DFT results

Crystal, Space group, Case, Method, Remark, Result, experiment
cubic Be1 P1 Pr3 S4, "P-43m, No. 215", in the unit cell of BePr₃PSe₄, DFT (PBEsol), -, electronic DOS g(EF) 3.053 states/eV per atom; spin polarization ratio near the Fermi energy 100 %; maximum local spin moment 1.959 μB, -
tetragonal Cu1 Ga1 S2, "P4/mmm, No. 123", -, DFT (PBEsol), without LO-TO splitting, ω_max(Γ) 328 1/cm, "Cu1 Ga1 S2 (chalcopyrite, I-42d): highest zone-centre phonon = 372 cm⁻¹ (Raman spectroscopy)"
cubic Au1 Ir1 Ti6, "Pm-3, No. 200", -, PET-MAD-S 1.6 (machine-learned potential), without LO-TO splitting, ω_max(Γ) 296 1/cm, -
SrZrN2, R-3m, -, DFT-LDA, -, calculated Eg^dir 0.613 eV, -
triclinic Ge1 N4 O1 Se1 Si3, "P1, No. 1", "(100)-plane biaxial strain: +1.5%, cell clamped out of plane", DFT (PBE), -, calculated bandgap energy 3.6 eV, -
hexagonal Al1 Lu1 O6 Sc2, "P-6m2, No. 187", -, HSE06 hybrid DFT, -, calculated Eg^dir 5.309 eV, -
3C-SiC, F-43m, -, RPBE, -, average volume per atom 11 A^3/atom, volume = 10.35 Å³/atom (diffraction)
orthorhombic Ge1 O8 Si3, "Immm, No. 71", (010) plane strained biaxially by -1.5%, PET-OMat-S (machine-learned potential), -, lowest zone-center optical phonon frequency (negative if imaginary) 175.1 1/cm, -
γ-TiCu, P4/nmm, +0.75% biaxial strain in the (110) plane, DFT (PBEsol), -, strain perpendicular to the (110) plane -0.566 %, -
cubic Ga1 Mn1 Ni2, "Fm-3m, No. 225", -, DFT (PBEsol), -, electronic density of states near the Fermi level (within about 0.2 eV) 0.692 states/eV per atom; ⟨vF⟩ 4.182 10⁵ m/s; spin polarization ratio near the Fermi energy -31.88 %; maximum local spin moment 3.262 μB, "ordered moment = 2.74 μB (L2_1, for Mn, extrapolated to 0 K, polarised neutron scattering)"
monoclinic B8 Co1 Fe5 Ni2, "Pm, No. 6", +1% [100] uniaxial strain, DFT (PBEsol), -, longest center-to-vertex distance in the Co coordination polyhedron 2.122 angstrom; average transverse strain -0.341 %, -
orthorhombic Hf1 O4 Sn1, "Pmmm, No. 47", -, PET-OMAD-S (machine-learned potential), -, average volume per atom 12 A^3/atom, -